First-principles data

r²SCAN run on columbite CaNb2O6 finished: computed minimum direct band gap = 4.30 eV
evGW0 run on BiTeCl (P63mc, no. 186), on the r2SCAN+rVV10 structure finished: computed minimum direct band gap = 2.21 eV [experimental value: band gap = 0.7 eV (polar hexagonal layered, optical spectroscopy)]
r2SCAN+rVV10, corrected for spin-orbit coupling run on wulfenite (PbMoO4) (I41/a, no. 88) finished: computed minimum direct band gap = 2.89 eV
LC-ωPBE run on monoclinic NiP2, on the r2SCAN structure finished: computed minimum direct band gap = 5.80 eV [experimental value: band gap = 0.5 eV (monoclinic, polycrystal, thermal gap, extrapolated to 0 K, resistivity versus temperature)]